DFT results

With DFT (PBEsol), we obtain for BaMoS4 (I4_1/a, #88) (remark: without LO-TO splitting) a highest-frequency Γ mode without LO–TO splitting of 492 cm⁻¹.
Calculations on BaO6RuSrTi (P4mm, #99) with DFT (PBE) yield an electronic density of states near the Fermi level (within about 0.2 eV) of 0.388 states/eV per atom.
With DFT (PBEsol), we obtain for GeSi7C8 (P3m1) (+1% uniaxial strain along [0001]) a directionally averaged hole effective mass (harmonic mean) of 0.611 m_0, a strain energy of 1.665 meV atom⁻¹ and an applied uniaxial stress (σ > 0 for tension) of 5.122 GPa.
Calculations on MgZnSc4O8 (F-43m) with DFT (PBEsol) yield a density of 4.000 g/cm3, a mean NN distance of 2.042 angstrom, an a of 8.707 angstrom and a ⟨d_NN⟩ (Sc site, 6-fold coordination) of 2.101 angstrom.
With DFT (PBE), we obtain for AlGa3O6 (Cm, #8) (-2.4% uniaxial strain along [010]) an a of 12.54 angstrom, a lattice constant b of 2.983 angstrom, a lattice constant c of 5.821 angstrom, a density of 5.204 g/cm3, a mean NN distance of 1.848 angstrom and a minimum first-shell distance around Al of 1.785 angstrom.
Calculations on Cu4Zn4AsP3 (P-43m) (+3% biaxial strain in the (001) plane) with r²SCAN+rVV10 yield a volume of 15.4 Å3/atom.
Calculations on AlGaP2 (Cm, #8) (Cm order with 56% unlike pairs) with LAK (remark: doubtful: it includes the strain energy of another functional's geometry) yield an energy per atom referenced to the Cm-ordered phase with 44% unlike pairs of 0.307 meV atom⁻¹.
With DFT (PBEsol), we obtain for FLi2Te2Y (Cmmm, #65) a ΔE_f of -1.66 eV atom⁻¹.
With DFT (PBEsol), we obtain for Ge3STe2 (I4/mmm, #139) a ΔE_f of -0.10 eV atom⁻¹.
Calculations on a free-standing 2D crystal of MoTe4W (+1.6% biaxial strain in its plane) with r2SCAN meta-GGA yield a strain energy of 6.262 meV atom⁻¹ and an average in-plane stress σ_2D (+ tensile, − compressive) of 1.662 N/m.
With DFT (PBEsol), we obtain for La2O6TiZn (Fm-3m, #225) a ΔE_f of -2.98 eV atom⁻¹.
With DFT (PBE), we obtain for TiSiC2 (P63mc) (remark: doubtful) a relative permittivity ε_r (electronic contribution, averaged over directions) of 12.76 and a long-wavelength refractive index n_∞ averaged over polarisation directions of 3.572.
With DFT (PBEsol), we obtain for stannite-type CuGaS4Zn2 (-1% uniaxial strain along [001]) a directionally averaged hole effective mass (harmonic mean) of 0.401 m_0.
With revPBE, we obtain for BInSb2 (R3m, #160) (remark: doubtful: it includes the strain energy of another functional's geometry) a ΔE_f of 0.40 eV atom⁻¹.
Calculations on AgW3 (Cmmm, #65) (at 4.5 GPa) with DFT (PBE) yield an electronic density of states near the Fermi level (within about 0.2 eV) of 0.613 states/eV per atom and a mean magnitude of the group velocity on the Fermi surface of 5.358 10⁵ m/s.
Calculations on Ga2AlAs2Sb (P3m1) (+1.5% uniaxial strain along [11-20]) with DFT (PBEsol) yield a strain energy of 1.470 meV atom⁻¹ and an applied uniaxial stress (σ > 0 for tension) of 1.337 GPa.
With r2SCAN meta-GGA, we obtain for B2 AlRu (Pm-3m) (-3% uniaxial strain along [111]) an electronic density of states near the Fermi level (within about 0.2 eV) of 0.728 states/eV per atom, a mean magnitude of the group velocity on the Fermi surface of 5.948 10⁵ m/s, a strain energy of 14.35 meV atom⁻¹ and an applied uniaxial stress (σ > 0 for tension) of -11.95 GPa.
Calculations on BaO6SrZr2 (R3m, #160) with rigid-ion Morse (force field) (remark: doubtful) yield a bulk elastic modulus of 181 GPa.
Calculations on Hf2N5Ti2Zr (Imm2, #44) (+1% biaxial strain in the (001) plane) with DFT (PBEsol) yield an a of 3.141 angstrom, a lattice constant b of 4.460 angstrom, a lattice constant c of 15.46 angstrom, a density of 9.415 g/cm3, a mean NN distance of 2.176 angstrom and a minimum first-shell distance around Hf of 2.188 angstrom.
Calculations on S3SeZn4 (Pm, #6) with DFT (PBEsol) yield a directionally averaged hole effective mass (harmonic mean) of 0.368 m_0.
With DFT (PBE), we obtain for CuSn2Zn3 (Pmm2, #25) (+1.5% biaxial strain in the (100) plane) an electronic density of states near the Fermi level (within about 0.2 eV) of 0.306 states/eV per atom.
Calculations on IrRu3 (Pmm2, #25) with DFT (PBEsol) yield a ΔE_f of -0.05 eV atom⁻¹.
With DFT (PBE), we obtain for Na4O9P2Ti (Cmme, #67) a calculated smallest direct gap of 2.931 eV.
Calculations on CuS (P4_2/mmc, #131) (at 10 GPa) with DFT (PBE) yield a volume of 16.4 Å3/atom. As measured, CuS (P63/mmc) at ambient pressure has a volume of 16.82 Å³/atom (55 K, diffraction).
Calculations on MgS2Se2Zn3 (Amm2, #38) with SevenNet-0 (machine-learned potential) yield a ΔE_f of -0.89 eV atom⁻¹.
Calculations on Er3Ni6As2P4 (Immm) with DFT (PBE) yield an a of 3.900 angstrom, a lattice constant b of 9.563 angstrom and a lattice constant c of 11.70 angstrom.
With HSE06 hybrid DFT, we obtain for a sheet of GaN an ionization energy of 6.09 eV.
With rVV10, we obtain for Al2NP (P-6m2) an electron effective mass of 0.16 m_0.
With DFT (PBEsol), we obtain for N3Ti2Zr (I4/mmm, #139) (-2% biaxial strain in the (001) plane) (remark: without LO-TO splitting) a highest-frequency Γ mode without LO–TO splitting of 662 cm⁻¹.
With DFT (PBEsol), we obtain for CuPt-ordered AsIn2P (+1% biaxial strain in the (0001) plane) an a of 4.264 angstrom, a lattice constant c of 20.57 angstrom, a density of 5.159 g/cm3, a mean NN distance of 2.575 angstrom, a minimum first-shell distance around In of 2.547 angstrom and a longest In–neighbour distance in the first coordination sphere of 2.630 angstrom.
With PET-MAD-S 1.6 (machine-learned potential), we obtain for GeSeSnTe (Pmm2, #25) (+1.5% biaxial strain in the (001) plane, other dimensions held) a frequency of the lowest Γ-point optical mode (negative values denote imaginary frequencies) of -55.34 cm⁻¹.
Calculations on Cd2Mg3S4Te (R3m, #160) with PET-OMat-S (machine-learned potential) yield a ΔE_f of -1.01 eV atom⁻¹.